DFT results

DFT-PBE run on B20 CoSi finished: bulk modulus B = 220 GPa [measured: bulk modulus = 207 GPa]
G0W0 from r2SCAN, plus r2SCAN's shift by spin-orbit coupling run on Na2In2GeSe6 (Cc), on the r2SCAN+rVV10 structure finished: theoretical minimum direct energy gap = 2.94 eV [measured: optical gap = 2.47 eV (at an unstated temperature)]